DFT results

M-YTaO4 (space group C2/c)
functional: DFT-PBEsol
calculated max. energy gap near EF: 3.947 eV
calculated E_LUMO − E_HOMO: 3.947 eV
expt.: band gap 5.0 eV (transmittance)

ordered Mg₀.₅Cd₀.₅I₂, Mg(Cd)⁰ in a sheet, 36-atom supercell
functional: DFT-HSE06
calculated max. energy gap near EF: 3.476 eV
calculated E_LUMO − E_HOMO: 3.476 eV

ordered Hf₀.₅Zr₀.₅O₂ (space group Pc, no. 7)
functional: mBJ
calculated max. energy gap near EF: 5.011 eV
calculated E_LUMO − E_HOMO: 5.011 eV

La₃FeO₆ (space group R3, no. 146), N(O) (next to 1 Fe), 16.7% N doping
functional: DFT-HSE06
calculated max. energy gap near EF: 2.388 eV
calculated E_LUMO − E_HOMO: 2.388 eV
net spin magnetization integrated over the cell: 4 Bohr magnetons
maximum local spin moment: 3.421 Bohr magnetons

B1 calcium sulphide
functional: HSE06@PBE
calculated max. energy gap near EF: 3.499 eV
calculated E_LUMO − E_HOMO: 3.499 eV
expt.: band gap 4.43 eV (NaCl type, single crystal, 2 K, indirect, X conduction band to Γ valence band)

Te₆O₁₁Br₂ (space group Cmcm, no. 63), Oᵢ⁰, 38-atom supercell
functional: HSE06@PBE
remark: doubtful
calculated max. energy gap near EF: 2.453 eV

cubic BZO (space group Pm-3m, no. 221), Zrᵢ⁰, 40-atom supercell
functional: DFT-HSE06
remark: doubtful: the moment doesn't fit the electron count, so bands are partly filled on this k-mesh
calculated max. energy gap near EF: 2.580 eV
calculated E_LUMO − E_HOMO: 0.000 eV
net spin magnetization integrated over the cell: 3 Bohr magnetons
maximum local spin moment: 0.855 Bohr magnetons
expt.: undoped BaZrO3 (cubic perovskite, Pm-3m): band gap 5.3 eV

2H-WSSe
functional: DFT-PBE
calculated max. energy gap near EF: 0.936 eV
calculated E_LUMO − E_HOMO: 0.936 eV
expt.: WSSe (P3m1): optical gap 1.9 eV (film, 1 layer, 0 K, photoluminescence)